Q: What does HSE06 give for PbZn2O3 in Immm, orthorhombic?
A: The formation energy is -1.19 eV/atom.

Q: What does EAM (force field) give for Ni3Pd in I4/mmm, tetragonal?
A: The shear modulus (Hill average) is 61.12 GPa, the Young's modulus (Hill average) is 162.3 GPa, the elastic constant C11 is 201.5 GPa, the elastic constant C12 is 136.1 GPa, the elastic constant C13 is 133.7 GPa and the elastic constant C33 is 204.4 GPa.

Task: estimate the SevenNet-0+D3(BJ) (machine-learned potential) result for NOF in P212121, orthorhombic (remark: doubtful: it relaxed to a cell whose proportions differ from the given one's by over 8%).
Answer: shear modulus (Hill average) 6.92 GPa, Young's modulus (Hill average) 18.13 GPa and Poisson's ratio (Hill average) 0.309

Task: estimate the DD-RSH-CAM result for C20H17N3O3 in P1, triclinic.
Answer: calculated smallest direct gap 5.842 eV

Q: What does HSE06 give for Ni7PtSn8 in P-3m1, trigonal (-2.25% [1-100] uniaxial strain)?
A: The volume is 17.2 Å³/atom.

Task: estimate the vdW-DF2 result for CsVCl3 in P63/mmc (remark: doubtful: it includes the strain energy of another functional's geometry).
Answer: formation energy -2.00 eV/atom

Task: estimate the r2SCAN+D3(BJ) result for COS in R3m.
Answer: formation energy -0.60 eV/atom

Q: What does LDA give for Si5Ge6C in Pm (at 1.5 GPa)?
A: The density of states within about 0.4 eV of the Fermi level is 0.070 states/eV per atom.

Task: estimate the PET-OMat-S (machine-learned potential) result for MnNiGa4 in P4/mmm, tetragonal.
Answer: bulk modulus 99 GPa

Task: estimate the optB88-vdW result for FeCo2Se4 in C2/m, monoclinic.
Answer: density of states within about 0.2 eV of the Fermi level 0.717 states/eV per atom, spin polarisation near the Fermi level -26.53 % and largest spin moment on one atom 2.561 μB

Q: What does optB88-vdW give for NiCu4 in P42/m, tetragonal (under an applied pressure of 12 GPa)?
A: The calculated band gap is 0.00 eV.
In the lab, Cu0.8Ni0.2 (alloy) at ambient pressure shows a band gap of 0 eV (metallic, no gap).

Q: What does HISS give for HfTiNbSn in P4mm, tetragonal (-1.6% isotropic strain within the (001) plane)?
A: The calculated band gap is 0.00 eV.

Q: What does r²SCAN give for Cu8SnGe in P422 (-0.5% uniaxial strain along [110])?
A: The mean transverse strain is 0.176 %.

Task: estimate the CHGNet 0.3.0 (machine-learned potential) result for UIr in P21/c, monoclinic (+1.5% [010] uniaxial strain).
Answer: energy relative to the unstrained cell 0.468 meV/atom and uniaxial stress, positive in tension 0.489 GPa

Q: What does MS2 give for a free-standing 2D crystal of HfS2?
A: The electron affinity is 5.12 eV.

Q: What does vdW-DF2 give for VMn2Si in P4/mmm (+3% biaxial strain in the (001) plane, other dimensions held)?
A: The calculated band gap is 0.00 eV.

Q: What does CHGNet 0.3.0 (machine-learned potential) give for a free-standing 2D crystal of ordered Hf0.5Zr0.5STe (remark: without LO-TO splitting)?
A: The highest zone-center phonon is 243 cm-1.

Q: What does LDA give for AlB4NSb4 in R3m, rhombohedral (under an applied pressure of 5 GPa)?
A: The density of states within about 0.2 eV of the Fermi level is 0.273 states/eV per atom.

Task: estimate the PET-OMAD-S+D3(BJ) (machine-learned potential) result for C4H10N2S4 in P21/c, monoclinic (under an applied pressure of 8 GPa) (remark: without LO-TO splitting).
Answer: highest zone-center phonon 3206 cm-1

Task: estimate the HSE06 result for ScAuAl in P-62c (+1.6% biaxial strain in the (10-10) plane, other dimensions held) (remark: doubtful: the k-mesh, or the interpolation on it, may be too coarse).
Answer: energy relative to the unstrained cell 7.237 meV/atom

Task: estimate the HSE06 result for BaSrLaTaO6 in Cm, monoclinic (+1.5% [001] uniaxial strain).
Answer: calculated smallest direct gap 5.337 eV, energy relative to the unstrained cell 1.796 meV/atom and uniaxial stress, positive in tension 2.595 GPa

Q: What does vdW-DF-C09 give for Sc4P3S in Cmmm, orthorhombic (+0.8% isotropic strain within the (100) plane)?
A: The density of states within about 0.2 eV of the Fermi level is 0.215 states/eV per atom, the energy relative to the unstrained cell is 1.631 meV/atom and the mean in-plane stress, positive in tension is 1.724 GPa.

Q: What does HSE06 give for UNi2Ge2 in I4/mmm, tetragonal (+2% isotropic strain within the (100) plane)?
A: The magnetic moment is 0.00 μB/atom.

Task: estimate the HSE06 result for MgV2ZrO6 in R3, rhombohedral (↑↓↑↓ spin stacking of (10-10) planes).
Answer: magnetic moment 0.00 μB/atom

Q: What does r²SCAN give for TaNi4Al3 in P4/mmm?
A: The bulk modulus is 189 GPa.

Task: estimate the DD-RSH-CAM result for Li2ZnSiS4 in I-4, tetragonal.
Answer: calculated smallest direct gap 5.132 eV

Q: What does GW (G0W0@HSE06) give for Ca3HfZrO7 in I4mm, tetragonal (in the Ca3HfTiO7 lattice)?
A: The calculated band gap is 5.62 eV.

Q: What does B1WC give for ordered Ba0.25Sr0.5Ca0.25Te in P2/m, monoclinic?
A: The calculated smallest direct gap is 2.314 eV.

Task: estimate the BEEF-vdW result for Zr2MoSi2 in P4/mbm (+5.4% shear strain between [110] and [001]).
Answer: calculated band gap 0.00 eV

Task: estimate the HSE06 result for ordered GaP0.25As0.25Sb0.5 in Amm2, orthorhombic.
Answer: longest distance from Ga to its first shell of neighbours 2.624 Å

Task: estimate the vdW-DF-cx result for face-centered cubic Al.
Answer: density of states within about 0.2 eV of the Fermi level 0.413 states/eV per atom, mean Fermi velocity 14.33 10⁵ m/s, shear modulus (Hill average) 31.60 GPa, Young's modulus (Hill average) 84.13 GPa, elastic constant C11 119.8 GPa and elastic constant C12 64.68 GPa
As measured, it has a shear modulus of 26.2 GPa (fcc, 99.996 mass% purity), a Young's modulus of 71 GPa (face-centered cubic), a C11 of 108.2 GPa (fcc) and a C12 of 60.41 GPa (single crystal, 300 K).

Q: What does r²SCAN give for V8CrW3 in C2/m, monoclinic?
A: The density of states within about 0.4 eV of the Fermi level is 1.124 states/eV per atom.